Calculated properties

1. cubic Zr4OsRu3Fe4Sn4 (P-43m, No. 215): PET-OMat-S (machine-learned potential) atomic volume 16 A^3/atom
2. cubic Nb3Au (Pm-3n, No. 223), substitutional In on the Au site, 1 of 8 replaced: PBEsol substitutional energy 0.4 eV
3. cubic PtAu7 (Fm-3m, No. 225), neutral Au vacancy (next to 12 Au), 32-site supercell, μ_Pt at the Pt-rich limit: r2SCAN+SOC energy of formation 0.4 eV
4. orthorhombic La2AuCu4Si3 (C222, No. 21), substitutional Ga on the Si site (4-fold site), 1 of 9 replaced: HSE06 density of states within about 0.4 eV of the Fermi energy 0.336 states/eV per atom
5. orthorhombic TaNi3 (Fmmm, No. 69): r2SCAN atomic volume 12 A^3/atom; vs measured: TaNi3 (Pmmn): volume 12.22 Å³/atom (diffraction)
6. CaGeP2O8 (C2/c): DD-r2SCANH calculated maximum bandgap in the neighbourhood of the Fermi energy 8.703 eV, calculated E_LUMO − E_HOMO 8.703 eV
7. hexagonal HfTi6SiC4 (P-6m2, No. 187), neutral C vacancy (site 2 of 2), supercell of 48 atoms: PBEsol density of states within about 0.4 eV of the Fermi energy 0.497 states/eV per atom
8. monoclinic YSeO3F(010) (P2_1/m, No. 11), slab thickness = 14.0 Å: rev-vdW-DF2 VBM depth below vacuum 6.8 eV